Computed values

MACE-MPA-0 (machine-learned potential) gives HfSiN2O (Cm) (remark: without LO-TO splitting) a top zone-centre optical mode of 876 1/cm.
r2SCAN meta-GGA gives RbKCl2 (P4/mmm) (+1.5% uniaxial strain along [100], other dimensions held) (remark: without LO-TO splitting) a top zone-centre optical mode of 148 1/cm.
DFT (PBEsol) predicts that FeSi-type ruthenium monosilicide (No. 198) (remark: without LO-TO splitting) has a top zone-centre optical mode of 449 1/cm.
DFT-LDA gives WCu (No. 123) (remark: without LO-TO splitting) a top zone-centre optical mode of 256 1/cm.
PET-OMat-S (machine-learned potential) predicts that WVB<sub>4</sub> (No. 187) (remark: without LO-TO splitting) has a top zone-centre optical mode of 947 1/cm.
As measured, unstrained ZnTe (F-43m) has a highest zone-centre phonon of 176.8 cm⁻¹ (inelastic neutron scattering at room temperature). DFT (PBE) gives ZnTe (F-43m) (+3.6% biaxial strain in the (001) plane) (remark: without LO-TO splitting) a top zone-centre optical mode of 159 1/cm.
DFT (PBEsol) gives tantalum disilicide (No. 180) (at the lattice parameters of TaGe<sub>2</sub>) (remark: without LO-TO splitting) a top zone-centre optical mode of 353 1/cm.
r2SCAN meta-GGA gives half-Heusler hafnium nickel tin (No. 216) (remark: without LO-TO splitting) a top zone-centre optical mode of 228 1/cm.